{"compound": "InSbTe4", "space_group": "C2/m", "method": "r2SCAN", "average DOS within approximately ±0.2 eV of the Fermi level [states/eV per atom]": 0.532}
{"compound": "SrRuGe3", "space_group": "P63/mmc", "system": "(11-20) surface, 12.3 Å film", "method": "PBEsol", "specific surface energy [J/m2]": 1.19}
{"compound": "RuB", "space_group": "I41md", "method": "WC", "average DOS within approximately ±0.2 eV of the Fermi level [states/eV per atom]": 0.658, "⟨vF⟩ [10⁵ m/s]": 3.063}
{"compound": "Ni5GeSi", "space_group": "P4/mmm", "system": "zinc substitutional on germanium (ZnGe), substituted fraction x = 1/4", "method": "PBEsol", "average DOS within approximately ±0.4 eV of the Fermi level [states/eV per atom]": 0.806}
{"compound": "CuBSSe(010) slab", "space_group": "Cc", "system": "14.4 Å thick", "method": "PBEsol", "E_vac − E_VBM [eV]": 5.13}
{"compound": "HfPd2Cu(110) slab", "space_group": "P4/mmm", "system": "4.7 Å thick", "method": "HSE06", "remark": "doubtful", "average DOS within approximately ±0.2 eV of the Fermi level [states/eV per atom]": 0.383}
{"compound": "Y4Pd2Ag", "space_group": "R-3m", "system": "cadmium substitutional on palladium (CdPd), substituted fraction x = 1/8", "method": "r2SCAN+rVV10", "remark": "doubtful: it includes the strain energy of another functional's geometry", "energy of substitution [eV]": 1.14}
{"compound": "ZrW2MoN2", "space_group": "P4mm", "system": "(110) surface, 8.5 Å film", "method": "rev-vdW-DF2", "calculated VBM–CBM gap [eV]": 0.00}
{"compound": "tetragonal GeP(110) slab", "system": "7.5 Å thick", "method": "PBEsol", "specific surface energy [J/m2]": 0.68}
{"compound": "Ag2HgSnS3Te", "space_group": "Cm", "system": "(010) surface, 16.3 Å film", "method": "HISS", "calculated min. direct gap [eV]": 1.891}
{"compound": "Y15RuO24", "space_group": "R-3", "method": "r2SCAN", "maximum local spin moment [μB]": 0.745}
{"compound": "HfSn2S2Se4", "system": "neutral Se vacancy (next to 2 Hf and 1 Sn) in a sheet, 27-atom cell, from the pure elements", "method": "r2SCAN", "formation enthalpy [eV]": 1.91}
{"compound": "Al2O3", "space_group": "Pbcn", "system": "gold substitutional on aluminum (AuAl), substituted fraction x = 1/16", "method": "HSE06", "calculated largest eigenvalue gap in the neighborhood of the Fermi level [eV]": 2.738, "calculated E_LUMO − E_HOMO [eV]": 2.358, "total spin magnetic moment of the cell [μB]": 2, "maximum local spin moment [μB]": 0.941, "measured": "undoped Al2O3 (R-3c): band gap = 8.8 eV"}
{"compound": "AlZrTaO6", "space_group": "P4_2nm", "system": "neutral vacant tantalum site (VTa), 36-atom host supercell", "method": "r2SCAN+D3(BJ)-ATM", "calculated largest eigenvalue gap in the neighborhood of the Fermi level [eV]": 2.260, "calculated E_LUMO − E_HOMO [eV]": 0.696}
{"compound": "Pb7S5Se2(100) slab", "space_group": "P-1", "system": "8.2 Å thick", "method": "HSE06", "nearest-neighbor distance averaged over all atoms [Å]": 2.734, "distance between the top and bottom atomic planes of the slab [Å]": 7.623, "shortest interatomic distance d_min [Å]": 2.611}
{"compound": "Mg4Ag5Bi", "space_group": "P4/mmm", "system": "Sb substituting for Bi, 1 in 4", "method": "PBEsol", "energy of substitution [eV]": 0.08}
{"compound": "TiAl", "space_group": "Pmma", "system": "(010) surface, 13.5 Å film", "method": "r2SCAN", "specific surface energy [J/m2]": 1.64}
{"compound": "Nb7C3N4", "space_group": "P-6m2", "method": "PBEsol", "C33 [GPa]": 807.9, "C44 [GPa]": 154.1, "polycrystalline Poisson's ratio ν (Hill average)": 0.253}
{"compound": "BZrN2Cl(100) slab", "space_group": "I-4m2", "system": "3.9 Å thick", "method": "LDA", "remark": "doubtful: it includes the strain energy of another functional's geometry", "specific surface energy [J/m2]": 0.67}
{"compound": "VW2CN2", "space_group": "P-6m2", "method": "MACE-MPA-0 (machine-learned potential)", "E_form [eV atom⁻¹]": -0.36}
{"compound": "IrCu2Al9", "space_group": "P4/mmm", "system": "neutral Cu vacancy, 48-atom cell, from the pure elements", "method": "HSE06", "remark": "doubtful: it includes the strain energy of another functional's geometry", "formation enthalpy [eV]": 0.69}
{"compound": "TlCl2Br", "space_group": "Cm", "system": "sheet, 1 layer", "method": "PET-OMat-S+D3(BJ) (machine-learned potential)", "E_form [eV atom⁻¹]": -0.85}
{"compound": "Sr2SnO2S2(010) slab", "space_group": "C2/m", "system": "9.5 Å thick", "method": "HSE06", "calculated min. direct gap [eV]": 2.642}
{"compound": "Sc3Ru2Ir", "space_group": "P-3m1", "system": "(10-10) surface, 11.7 Å film", "method": "r2SCAN", "specific surface energy [J/m2]": 2.27}